First-principles data

compound; space group; system; method; remark; result; experiment
Ca3SiO; Imma; -1% uniaxial strain along [100]; GW (G0W0@r2SCAN); -; theoretical VBM–CBM gap 0.93 eV; unstrained Ca3SiO (Imma): band gap = 0.87 eV (powder, diffuse reflectance)
rhombohedral UO2F2; R-3m; -; HSE06+D3(BJ); doubtful; CBM effective mass 7.52 mₑ; -
Ta3CoBi; P21/m; -; SG4; -; atomic volume 18.1 Å³/atom; -
tetragonal MoNiCuAl; P4mm; -; r2SCAN; -; "electronic DOS in a window of about ±0.2 eV centered on the Fermi energy 0.480 states/eV per atom; average Fermi velocity 4.940 10⁵ m/s"; -
rhombohedral NiCo3Ge3Si; R3; -2.4% isotropic strain within the (10-10) plane; r2SCAN+rVV10; -; "electronic DOS in a window of about ±0.2 eV centered on the Fermi energy 0.394 states/eV per atom; energy relative to the unstrained structure 15.43 meV atom⁻¹; avg. in-plane stress (+ = tension) -9.134 GPa"; -
trigonal In5AlN3As3; P3m1; using the In5AlN3P3 cell parameters; HSE06; -; electronic DOS in a window of about ±0.4 eV centered on the Fermi energy 0.056 states/eV per atom; -
monoclinic C5H6N4O; P21; -; r2SCAN+D3(BJ)-ATM; -; CBM effective mass 4.32 mₑ; -
InGaBi2; Ama2; -; PBEsol; -; atomic volume 34.6 Å³/atom; -
orthorhombic Cu2MnZrS4; Fmm2; -; PBEsol+SOC; -; net magnetic moment μ 0.00 μB/atom; -
monoclinic Ti4VSe8; C2/m; -; PBEsol; -; mean distance d_avg of the 6 nearest atoms from the V site 2.498 angstrom; -
tetragonal HfTa2WO10; P4; under 10 GPa pressure; PBE0; -; "theoretical direct gap E_g,dir 4.163 eV; median photon energy of the optical transitions 10.23 eV"; -
orthorhombic ScTiRu; Pmmm; -; r2SCAN-L; -; electronic DOS in a window of about ±0.4 eV centered on the Fermi energy 0.923 states/eV per atom; -
Hf3Ni4Si4; Immm; -; r2SCAN; -; "a-axis length 3.823 angstrom; b lattice parameter 6.324 angstrom; c 12.56 angstrom; density ρ 9.654 g cm⁻³; average nearest-neighbor distance 2.435 angstrom"; -
tetragonal HfWN; P4/nmm; -; r2SCAN; -; atomic volume 13.2 Å³/atom; -
tetragonal AgYF4; P4/mmm; using the AgSbF4 cell parameters; RS-DDH; -; theoretical VBM–CBM gap 6.59 eV; -
GeSb4STe6; P-3m1; -; r2SCAN+rVV10; -; atomic volume 30.6 Å³/atom; -
fluorite TiO2; -; -; HSE03; doubtful: it includes the strain energy of another functional's geometry; ΔE relative to Pbcn 289.1 meV atom⁻¹; -
C14H10N4O4; P-1; -; r2SCAN+D3(BJ); -; formation energy -0.23 eV atom⁻¹; -
rhombohedral Lu2CCl2; R-3m; uniaxial strain ε = -1% along [1-100]; TASK; -; hole effective mass (harmonic mean over directions) 1.131 mₑ; -
tetragonal LaCuGa3; I4mm; uniaxial strain ε = -1% along [110]; WC; -; "electronic DOS in a window of about ±0.2 eV centered on the Fermi energy 0.304 states/eV per atom; energy relative to the unstrained structure 0.722 meV atom⁻¹; uniaxial stress (tension positive) -1.149 GPa"; -
FeB; P-6m2; +0.75% uniaxial strain along [1-100]; mBEEF; -; "electronic DOS in a window of about ±0.2 eV centered on the Fermi energy 0.400 states/eV per atom; average Fermi velocity 3.938 10⁵ m/s; energy relative to the unstrained structure 0.530 meV atom⁻¹; uniaxial stress (tension positive) 3.008 GPa"; -
cubic La2Zr2S7; Fd-3m; -; PBEsol; -; incompressibility 80 GPa; -
monoclinic Zr2V6SiGe3; C2; -; PBEsol; -; net magnetic moment μ 0.07 μB/atom; -
ScMn2Ga5; I4/mmm; no spin; PBEsol; -; "a-axis length 3.911 angstrom; c 15.13 angstrom; density ρ 7.226 g cm⁻³; average nearest-neighbor distance 2.548 angstrom"; -